Formula & Space group & Case & Functional & Remark & Result & measured \\
\hline
CuAu-ordered GaP₀.₅As₀.₅ & No. 115 & (001) biaxial strain, ε = +2% & r2SCAN+rVV10 & - & elastic strain energy 7.829 meV/atom; average in-plane normal stress (+ tensile, − compressive) 2.743 GPa & - \\
Ti3NbAl8 & Cm & - & rMS-RPBEl & doubtful: it includes the strain energy of another functional's geometry & E_form -0.4 eV per atom & - \\
rhombohedral Cd₂PCl & No. 160 & - & TPSS & doubtful: it includes the strain energy of another functional's geometry & E_form -0.3 eV per atom & - \\
cubic MgBe₃Se₄ & No. 215 & (001) biaxial strain, ε = -1.5% & PBEsol & - & harmonic mean of the directional hole effective masses 0.440 mₑ; elastic strain energy 2.911 meV/atom; average in-plane normal stress (+ tensile, − compressive) -1.615 GPa & - \\
rhombohedral Rh₂RuAl₄ & No. 160 & under biaxial strain of +2% in the (0001) plane, other dimensions fixed & r²SCAN & doubtful: the average over energy may be far from the value at the Fermi level itself, and can even change the other way & N(E) within ~0.2 eV of EF 0.685 states/eV per atom & - \\
orthorhombic Ni₅SnAs₂ & No. 71 & - & HSE06 & - & atomic volume 13 Å³/atom & - \\
triclinic ScSeCl₇ & No. 1 & - & PET-MAD-S 1.6+D3(BJ) (machine-learned potential) & - & lowest zone-center optical phonon frequency (negative if imaginary) 34.61 cm⁻¹ & - \\
tetragonal AgCo₄ & No. 87 & (001) biaxial strain, ε = -1.5% & PBEsol & - & elastic strain energy 3.523 meV/atom; average in-plane normal stress (+ tensile, − compressive) -3.261 GPa & - \\
tetragonal ordered Sr₀.₅Ca₀.₅SnO₃ & No. 123 & - & PBEsol & - & average electron effective mass 0.21 mₑ & - \\
tetragonal Co₂NiSn & No. 123 & - & optB86b-vdW & - & N(E) within ~0.2 eV of EF 1.348 states/eV per atom; mean magnitude of the group velocity on the Fermi surface 1.493 10⁵ m/s; electron spin polarization in an energy window around EF -76.69 %; largest single-site spin moment (m_max) 1.007 μB & - \\
monoclinic SnPtS₄ & No. 12 & - & SCAN+rVV10 & - & average electron effective mass 0.61 mₑ & - \\
rhombohedral Zr₂IrCo & No. 166 & - & MACE-MPA-0 (machine-learned potential) & - & atomic volume 17 Å³/atom & - \\
orthorhombic FeCo₄Cu₃ & No. 47 & (100) biaxial strain, ε = +2% & PBEsol & - & net magnetization 1.2 μ_B/atom & - \\
monoclinic GaBi & No. 10 & - & LDA (VWN) & - & calculated bandgap energy 0.0 eV & - \\
monoclinic WSeS & No. 12 & - & r2SCAN+D3(BJ) & - & calculated bandgap energy 1.0 eV & WSeS (P3m1): optical gap 1.9 eV (film, 1 layer, 0 K, photoluminescence) \\
monoclinic C₁₆H₆S₆ & No. 15 & at 3 GPa & optB88-vdW & - & average electron effective mass 2.23 mₑ & - \\
Sc2PtGa & P4/mmm & on the lattice of Sc2CoGa & MS-B86bl & - & N(E) within ~0.2 eV of EF 0.421 states/eV per atom; mean magnitude of the group velocity on the Fermi surface 5.008 10⁵ m/s & - \\
tetragonal FePt₆Ni & No. 123 & (001) biaxial strain, ε = -1% & PBEsol & - & strain perpendicular to the (001) plane 1.140 % & - \\
mawsonite Cu₆Fe₂SnS₈ & - & (001) biaxial strain, ε = +1.5% & r²SCAN & not the ground state & strain perpendicular to the (001) plane -1.711 % & - \\
hexagonal EuMg₅ & No. 191 & - & r²SCAN & - & lowest zone-center optical phonon frequency (negative if imaginary) 52.49 cm⁻¹ & - \\
Cs2Cu2ZrTe4 & C222 & -2.25% biaxial strain in the (001) plane & PBEsol & - & atomic volume 31 Å³/atom & - \\
cubic Hf₄GaO₈ & No. 216 & (001) biaxial strain, ε = -0.5% & HSE03 & - & calculated bandgap energy 0.0 eV & - \\
trigonal BaRhO₆Br & No. 149 & at the lattice parameters of BaRhO₆I & MACE-MPA-0 (machine-learned potential) & - & Hill shear modulus 11.73 GPa; Hill Young's modulus EH 33.04 GPa; elastic modulus C11 85.92 GPa; elastic modulus C12 69.19 GPa; elastic modulus C13 32.54 GPa; elastic modulus C33 103.7 GPa & - \\
tetragonal CaCo₂Sn₂ & No. 139 & - & LAK & doubtful: it includes the strain energy of another functional's geometry & E_form 0.1 eV per atom & - \\